With HSEsol, we obtain for Ba3NiO4 (R-3c) (+1.2% uniaxial strain along [11-20]) a largest local magnetic moment (spin contribution) of 1.480 Bohr magnetons, an E<sub>strained</sub> − E<sub>unstrained</sub> of 0.861 meV atom⁻¹ and a σ<sub>uniaxial</sub> (tensile > 0) of 1.257 GPa.

With vdW-DF-C09, we obtain for BaCoSO (P2<sub>1</sub>/m, monoclinic) a largest local magnetic moment (spin contribution) of 2.022 Bohr magnetons. Experimentally, BaCoSO (orthorhombic, BaZnSO type, Cmcm) has an ordered moment of 3.017 μB (single crystal, for Co, 100 K, neutron Laue diffraction refinement).

Calculations on HfVF<sub>6</sub> (Fm-3m, cubic) with PBEsol+SOC yield a largest local magnetic moment (spin contribution) of 2.628 Bohr magnetons and a largest single-atom μ<sub>orb</sub> (magnitude) of 0.055 Bohr magnetons.

With DFT-HSE06, we obtain for TlCoF<sub>6</sub> (R-3, rhombohedral) a largest local magnetic moment (spin contribution) of 3.320 Bohr magnetons.

With DFT-HSE06, we obtain for CaMn2P2 (P-3m1) (+1.5% uniaxial strain along [0001], other dimensions held) a largest local magnetic moment (spin contribution) of 4.522 Bohr magnetons. Experiment gives unstrained CaMn2P2 (P-3m1) an ordered moment of 4.2 μB (single crystal, for Mn, 6 K, single-crystal neutron diffraction).

With mBEEF, we obtain for Nd2O3 (C2/m) a largest local magnetic moment (spin contribution) of 2.717 Bohr magnetons. As measured, Nd2O3 (P-3m1) has an ordered moment of 1.87 μB (for Nd, give or take 0.1, at 0.28 K, by neutron diffraction, on a polycrystal).

With r²SCAN+rVV10, we obtain for CdI2-type VI2 (P-3m1) (+3% uniaxial strain along [1-100], other dimensions held) a largest local magnetic moment (spin contribution) of 2.824 Bohr magnetons, an E<sub>strained</sub> − E<sub>unstrained</sub> of 5.468 meV atom⁻¹ and a σ<sub>uniaxial</sub> (tensile > 0) of 1.782 GPa.

Calculations on PbRuTeO6 (P312) (at 2.5 GPa) with DFT-r2SCAN yield a largest local magnetic moment (spin contribution) of 1.260 Bohr magnetons.

Calculations on VGaF<sub>6</sub> (R-3, rhombohedral) (on the lattice of NiGaF6) with DFT-PBEsol yield a largest local magnetic moment (spin contribution) of 1.605 Bohr magnetons.

With LAK, we obtain for manganese monosulfide (I-4m2, tetragonal) a largest local magnetic moment (spin contribution) of 4.348 Bohr magnetons. Experiment gives MnS (α, Fm-3m) an ordered moment of 5 μB (for Mn, low temperature, neutron diffraction).

Calculations on Ga2FeAsS3 (Cm) (on the lattice of Ga2AlAsS3) with MGGAC yield a largest local magnetic moment (spin contribution) of 3.838 Bohr magnetons.

With r²SCAN0, we obtain for Cs<sub>2</sub>MnCl<sub>5</sub>Br (I4mm, tetragonal) a largest local magnetic moment (spin contribution) of 3.418 Bohr magnetons.